DFT results

When orthorhombic Mg2MnGaN4 (Pmn2_1) is calculated with HISS, the average electron effective mass is 0.80 m_e.
We ran HISS on La3Sc2Ge3 (P63/mcm) and found that its near-Fermi-level density of states (DOS, window half-width ≈ 0.4 eV) is 0.754 states/eV per atom.
When HfTa4C5 (I4/m) is calculated with PET-OMat-S (machine-learned potential), the Hill-averaged shear modulus GH is 183.9 GPa, the Hill-averaged Young's modulus is 456.9 GPa, the C11 is 594.0 GPa, the C12 is 162.9 GPa, the C13 is 127.3 GPa and the C33 is 632.3 GPa. Experiment gives Ta0.8Hf0.2C (alloy, Fm-3m) a Young's modulus of 484 GPa (nanoindentation).
We ran DFT-r2SCAN on the (11-20) facet of rhombohedral Ru3PtAl4 (R-3m) (6.3 Å film) and found that its computed bandgap energy is 0.00 eV.
We ran DFT-HSE06 on the (110) facet of cubic MgPtPdGe (F-43m) (8.8 Å film) (remark: doubtful: it includes the strain energy of another functional's geometry) and found that its surface energy γ is 0.79 J m-2.
We ran rVV10 on trigonal TaMo3Se7Te (P3m1) and found that its near-Fermi-level density of states (DOS, window half-width ≈ 0.4 eV) is 0.269 states/eV per atom.
We ran DFT-r2SCAN on Pt on the Ni site (site 1 of 2) in delta-dinickel silicide (1 in 16) and found that its near-Fermi-level density of states (DOS, window half-width ≈ 0.4 eV) is 0.380 states/eV per atom.
When S on the O site (next to 1 Zn) in monoclinic Sr2CoZnO2Se2 (Cm) (1 in 8) is calculated with GAM (remark: doubtful: it includes the strain energy of another functional's geometry), the substitution energy is 2.04 eV.
When a neutral Ga self-interstitial in monoclinic Ga4BNP4 (Cm) (30-atom cell) is calculated with r2SCAN+D4, the computed widest band gap in the vicinity of the Fermi level is 0.483 eV and the computed E_LUMO − E_HOMO is 0.000 eV.
We ran WC on the (100) facet of tetragonal Na5HCl4 (I4/mmm) (3.9 Å film) and found that its E_vac − E_VBM is 5.14 eV.
When a neutral Pb self-interstitial in rhombohedral PbBrI (R-3m) (24-atom cell) is calculated with GW (G0W0 from PBEsol) (remark: doubtful), the computed widest band gap in the vicinity of the Fermi level is 1.283 eV.
When a neutral Pd-on-Ni antisite (site 6 of 7) in CoPdNi10 (Imm2) (36-atom cell) is calculated with r2SCAN+rVV10, the near-Fermi-level density of states (DOS, window half-width ≈ 0.4 eV) is 1.316 states/eV per atom, the DOS spin polarization near EF is -77.56 %, the M_tot per cell is 28.37 Bohr magnetons and the largest atomic spin magnetic moment is 2.074 Bohr magnetons.